When a (10-10) film of PtAg5 (about 13 Å thick ({11-20} on the underlying hexagonal axes), with Au for the outermost Ag) is calculated with HSE06, the theoretical Eg is 0.00 eV.
When the (001) surface of Nb8Fe [Fmmm] (6.8 Å film) is calculated with r2SCAN, the theoretical Eg is 0.00 eV.
When a 2D slab of ordered Sb2S0.5Se0.5Te2 [Cm] (1 layer) is calculated with HSE06@PBE, the theoretical Eg is 1.17 eV.
Experiment gives SnO (P4/nmm) an optical gap of 4.2 eV (nanostructure, 1 layer, electron energy-loss onset). When a sheet of SnO [Pca21] (1 layer) is calculated with HSE06, the theoretical Eg is 3.53 eV.
When HgZnTe2 [Pna21] is calculated with HSEsol, the theoretical Eg is 0.90 eV.
When VP4 [C2/m] is calculated with HSE06, the theoretical Eg is 0.00 eV.
When Pt5Ni4 [I4/mmm] is calculated with PBEsol, the theoretical Eg is 0.00 eV.
We ran HSE06 on a (10-10) slab of Mg5Bi [P-62m] (19.2 Å film) and found that its theoretical Eg is 0.00 eV.
We ran HISS on a (001) slab of YBiO4 [P2/c] (10.9 Å film) and found that its theoretical Eg is 3.27 eV.
When Na2PuCl6 [C2/m] is calculated with HSE06, the theoretical Eg is 3.10 eV.
We ran HISS on a (10-10) slab of Sr6SiSn2 [P-62m] (14.9 Å film) and found that its theoretical Eg is 0.00 eV.
When CaLaZn [I4mm] is calculated with SG4, the theoretical Eg is 0.00 eV.
When LaAuAl [Imm2] is calculated with HSE06, the theoretical Eg is 0.00 eV.
We ran HSE06 on a (110) slab of Hf4ZrC2N3 [I4mm] (9.1 Å film) and found that its theoretical Eg is 0.00 eV.
We ran HSE06 on the (110) surface of NbWO4 [I41md] (9.8 Å film) (remark: doubtful) and found that its theoretical Eg is 0.32 eV.
When a (100) slab of Zr2Sn [P4/nmm] (10.2 Å film) is calculated with SCAN+rVV10, the theoretical Eg is 0.00 eV.
When La7Bi3N2 [Cmmm] is calculated with HSE06, the theoretical Eg is 0.00 eV.
When Ti2NbGe [P21/m] is calculated with HSE12s, the theoretical Eg is 0.00 eV.
When LaO2 [Amm2] is calculated with HISS, the theoretical Eg is 5.04 eV.
We ran r2SCAN on the (010) surface of La3Ga3Ge [Imm2] (11.1 Å film) and found that its theoretical Eg is 0.00 eV.
When CrSeBr [P3m1] is calculated with rVV10, the theoretical Eg is 0.95 eV.
We ran HISS on SrMgIn3 [I-4m2] and found that its theoretical Eg is 0.00 eV.
We ran HISS on Al2SiS [I-42d] and found that its theoretical Eg is 2.03 eV.
We ran HSE12 on the (110) surface of CsRbTe3 [Cmc21] (6.8 Å film) and found that its theoretical Eg is 2.21 eV.
We ran HSE06 on Cd4HfSn3O12 [P-1] and found that its theoretical Eg is 3.07 eV.
When a (010) slab of CuGeSiP3 [Cm] (7.5 Å film) is calculated with HSE06, the theoretical Eg is 0.57 eV.
When Sc2InN3 [C2/c] is calculated with HISS, the theoretical Eg is 3.14 eV.
When a (110) slab of Au2GaSb [I-42d] (6.4 Å film) is calculated with HISS, the theoretical Eg is 0.00 eV.
We ran TPSS on the (010) surface of SnSi6C [Cm] (7.3 Å film) (remark: doubtful: the gap is so narrow that the bands may be crossed or inverted) and found that its theoretical Eg is 0.07 eV.
We ran HISS on a (100) slab of Ba2Mg6In [C2/m] (10.6 Å film) and found that its theoretical Eg is 0.00 eV.
We ran HSE06 on a (110) slab of NbRhAu [I4mm] (9.5 Å film) and found that its theoretical Eg is 0.00 eV.
We ran PBEsol on a (111) slab of Fe3Sn [Pm-3m] (6.5 Å film) and found that its theoretical Eg is 0.00 eV.